r2SCAN meta-GGA predicts that IrPbRbH6 [P3m1] has a hole effective mass mh* harmonically averaged over directions of 2.167 m₀.
M06 predicts that Zn4CsP3 [R-3m] has a calculated direct band gap of 1.925 eV.
r2SCAN+rVV10 gives Sn3TaS5Se3 [Pm] a formation enthalpy of -0.7 eV per atom.
DFT (PBEsol) predicts that ordered Ge0.75Sn0.25 [P-6m2] (remark: metallic, and in good metals electrons carry most of the heat; the lattice part leaves out scattering by electrons, so may be too high) has a lowest optical phonon frequency at Γ (imaginary shown as negative) of 34.61 cm⁻¹, a mean phonon thermal conductivity κph at a temperature of 300 K of 17.72 W/(m K), a phonon thermal conductivity κph in the plane normal to c at room temperature of 19.97 W/(m K) and a direction-averaged lattice contribution to the thermal conductivity at room temperature with every element isotopically pure of 19.28 W/(m K).
PET-OMat-S (machine-learned potential) predicts that Cu2ZnSnSeTe3 [Cm] (+2% biaxial strain in the (001) plane) has a lowest optical phonon frequency at Γ (imaginary shown as negative) of 49.99 cm⁻¹.
DFT (PBEsol) predicts that TaScP2 [I41/amd] has a near-Fermi-level density of states (DOS, window half-width ≈ 0.2 eV) of 0.470 states/eV per atom.
DFT-LDA predicts that KNaS [P63/mmc] (remark: doubtful: it relaxed to a cell whose proportions differ from the given one's by over 8%) has a formation enthalpy of -1.3 eV per atom.
AK13 gives Ruddlesden–Popper Ta2SrK2O7 (at 12 GPa) a calculated direct band gap of 3.039 eV.
HSEsol+SOC gives NiW [Pmma] a near-Fermi-level density of states (DOS, window half-width ≈ 0.2 eV) of 0.552 states/eV per atom and an average vF of 4.548 10⁵ m/s.
r2SCAN meta-GGA predicts that BiNi4Mn4Sb3 [P-43m] has a total magnetic moment per atom of 1.4 μB/atom.
DFT (PBEsol) predicts that ZnSc2GeN4 [I-4] (+0.8% biaxial strain in the (110) plane) has a V/N of 13 Å^3/atom.
DFT-LDA predicts that SnPbSSe [P2/m] (remark: without LO-TO splitting) has a maximum zone-center phonon frequency (no LO-TO splitting) of 212 cm⁻¹.
r2SCAN meta-GGA predicts that ordered Cd0.25Zn0.75Se0.75Te0.25 [P3m1] has a hole effective mass mh* harmonically averaged over directions of 0.297 m₀.
HSE06 hybrid DFT predicts that Ba5AsP7 [Cm] (on the lattice of Ca5AsP7) has a calculated bandgap of 0.9 eV.
r2SCAN meta-GGA gives Pt3Ge2 [Cmcm] a V/N of 16 Å^3/atom. In the lab, Pt3Ge2 (Pnma) shows a volume of 15.83 Å³/atom (diffraction).
DFT-LDA gives ZnTiN2 [I-42d] an effective mass of electrons of 0.73 m₀.
PET-OMat-S (machine-learned potential) gives KBC [P-6m2] a V/N of 12 Å^3/atom.
r2SCAN+D4 predicts that BaAl2Se4 [Ama2] has a calculated bandgap of 3.0 eV.
DFT (PBEsol) predicts that CaTaIr2Al [I-4m2] has a resistivity ρ at 300 K of 42 uOhm cm.
r2SCAN meta-GGA gives TiCaN2 [Pmmn] a lattice constant a of 3.634 Å, a unit-cell edge length b of 3.913 Å, a cell parameter along the c axis of 7.549 Å, a calculated density of 3.587 g cm⁻³ and a mean nearest-neighbor separation of 2.018 Å. As measured, it has a = 3.613 Å (293 K, diffraction, on the paper's own axes).
PBEsol+DMFT gives L10 PtPd [P4/mmm] (on the lattice of MnPd) a maximum PM-phase persistent d-shell moment of 0.063 μB, a largest instantaneous d-shell moment m_inst of 0.798 μB and a QP mass enhancement of 1.045.
vdW-DF3-opt2 predicts that TiSSe [P-3m1] has a near-Fermi-level density of states (DOS, window half-width ≈ 0.2 eV) of 0.251 states/eV per atom.
DFT (PBEsol) gives ordered Mg0.5Hg0.5Te0.5Se0.5 [Cm] a V/N of 30 Å^3/atom.
DFT (PBEsol) gives lanthanum niobate (LaNbO4) [Cmc21] (remark: without LO-TO splitting) a maximum zone-center phonon frequency (no LO-TO splitting) of 791 cm⁻¹. Experiment gives LaNbO4 (C2/c) a highest zone-centre phonon of 803 cm⁻¹ (at room temperature, by Raman spectroscopy, on a polycrystal).
HSE06 hybrid DFT gives Zn2NiRh [P4/mmm] a formation enthalpy of -0.4 eV per atom.
r2SCANh gives Ba2CuO2Br [R-3m] a calculated direct band gap of 3.474 eV.
B1WC predicts that ordered Sn0.25Si0.75 [R3m] has a calculated bandgap of 0.8 eV.
r2SCAN+SOC predicts that HfSc2N [Immm] (+1.2% biaxial strain in the (001) plane) has a calculated bandgap of 0.0 eV.
r2SCAN+SOC predicts that ordered Cd0.5Zn0.5GeBi2 [I-4] has a V/N of 34 Å^3/atom.
DFT-LDA gives gallium tantalate (GaTaO4) [Cmmm] (+2% uniaxial strain along [100]) a calculated direct band gap of 1.608 eV.
HSEsol gives TiWS2Te2 [P-6m2] (-2% uniaxial strain along [11-20]) a largest on-site spin moment of 0.093 μB.
rVV10 gives ordered TiS0.4Se1.2Te0.4 [P3m1] (+2% biaxial strain in the (0001) plane) (remark: without LO-TO splitting) a maximum zone-center phonon frequency (no LO-TO splitting) of 323 cm⁻¹.